First-principles data

PBEsol run on Co3 Se2 Sn2 (space group R-3m, No. 166), Te substitutional on Se (Te(Se)), sublattice concentration 1/8 finished: near-Fermi-level density of states (DOS, window half-width ≈ 0.4 eV) = 0.672 states/eV per atom, DOS spin polarization near EF = 5.64 %
LDA run on Br2 Cd1 O2 Sn2 (space group C2/m, No. 12) finished: ΔHf = -1.26 eV per atom
r2SCAN run on Ca2 Sr1 Te3 (space group P-3m1, No. 164) finished: hole effective mass (harmonic mean over directions) = 0.361 m_e
LDA run on indium nitride (space group F-43m, No. 216), Au substitutional on In (Au(In)), sublattice concentration 1/27 finished: total spin magnetic moment of the cell = 2 μ_B, largest on-site spin moment = 0.519 μ_B
PET-MAD-S 1.6 (machine-learned potential) run on Ag1 I2 In4 Li1 Se6 (space group P1, No. 1) finished: ΔHf = -0.77 eV per atom
r2SCAN run on LaNiBi (space group P63/mmc), Pb substituting for Bi, 1 in 12 (remark: doubtful: the average over energy may be far from the value at the Fermi level itself, and can even change the other way) finished: near-Fermi-level density of states (DOS, window half-width ≈ 0.4 eV) = 0.512 states/eV per atom
r2SCAN run on Al1 Mg1 Sc1 Y1 (space group F-43m, No. 216), (110) surface, 5.0 Å thin film finished: near-Fermi-level density of states (DOS, window half-width ≈ 0.2 eV) = 1.415 states/eV per atom
rVV10 run on Br1 I3 Mg2 (space group Pm, No. 6), neutral I monovacancy (V(I)) (site 1 of 3), 24-atom host supercell, chemical potentials taken from the elemental phases finished: E_f = 3.61 eV
r2SCAN+D3(BJ) run on Ba1 Hf3 O9 Sr2 (space group P4/mmm, No. 123), Y substitutional on Hf (Y(Hf)) (site 1 of 2), sublattice concentration 1/6 finished: total spin magnetic moment of the cell = 0.950 μ_B, largest on-site spin moment = 0.104 μ_B
HSE06 run on cesium octahydrotriborate (space group Cmcm, No. 63), neutral native H interstitial (H(i)), 72 atoms/cell finished: computed width of the largest electronic gap close to EF = 3.041 eV, computed energy separation between the highest filled and lowest empty states = 1.834 eV, total spin magnetic moment of the cell = 1 μ_B, largest on-site spin moment = 0.148 μ_B
r2SCAN run on Mg1 S1 Se5 Zn5 (space group Pm, No. 6) finished: computed energy gap = 2.09 eV
BLYP run on LaNiGe (space group P4/nmm), (100) surface, 10.5 Å film (remark: doubtful: it includes the strain energy of another functional's geometry) finished: surface formation energy = 0.74 J/m^2
r2SCAN run on Ag2HgSiSe2Te2 (space group C2), Al substituting for Hg, 1 in 4 finished: unit-cell parameter a = 13.63 Å, b lattice parameter = 6.084 Å, cell length c = 6.035 Å, average bond length at the dopant site (4 nearest neighbors) = 2.601 Å, relative variation of the volume per atom = -0.296 %
HSE06 run on Co1 Ir8 Rh2 (space group C2/m, No. 12), (001) surface, 11.6 Å thin film (remark: doubtful) finished: electron work function = 4.83 eV
PET-OMat-S (machine-learned potential) run on Co5 Mo3 (space group Cmmm, No. 65) finished: bulk modulus K = 235 GPa
HSE06 run on Co1 Fe1 Pt2 (space group I4/mmm, No. 139), (100) surface, 9.4 Å thin film finished: magnetic moment per atom = 1.61 Bohr magnetons per atom
r2SCAN+D3(BJ) run on Hf3ZrSeTe7 (space group Cm), sheet, 1 layer finished: computed energy gap = 0.00 eV
HSE06 run on Ca2SnS4 (space group Pbam), (100) surface, 14.1 Å film finished: electron affinity = 4.55 eV
PBEsol+SOC run on uranium monosilicide (space group Pnma, No. 62) finished: near-Fermi-level density of states (DOS, window half-width ≈ 0.2 eV) = 2.341 states/eV per atom, largest on-site spin moment = 0.937 μ_B, largest absolute orbital contribution to an atom's magnetic moment = 0.634 μ_B
BLYP run on Al1 Ga2 Ru3 (space group Cmmm, No. 65), (010) surface, 12.7 Å thin film finished: near-Fermi-level density of states (DOS, window half-width ≈ 0.2 eV) = 1.006 states/eV per atom
rMS-RPBEl run on Sr3Ag11 (space group C2/m) finished: near-Fermi-level density of states (DOS, window half-width ≈ 0.4 eV) = 0.334 states/eV per atom
HSE06 run on C5 Nb1 Ta4 (space group I4/m, No. 87) (remark: doubtful: it includes the strain energy of another functional's geometry) finished: ΔHf = -0.74 eV per atom
HSE06 run on cesium tetrafluoroborate (space group Pnma, No. 62) finished: unit-cell parameter a = 9.779 Å, b lattice parameter = 5.905 Å, cell length c = 7.777 Å, density = 3.249 g/cc, mean nearest-neighbour (NN) spacing = 1.688 Å, minimum interatomic distance = 1.392 Å; vs measured: a = 9.675, b = 5.885, c = 7.647 Å (diffraction, on the paper's own axes), density = 3.305 g/cm³ (barite type)
r2SCAN-L run on Ag3Ge (space group P63/mmc) finished: near-Fermi-level density of states (DOS, window half-width ≈ 0.4 eV) = 0.280 states/eV per atom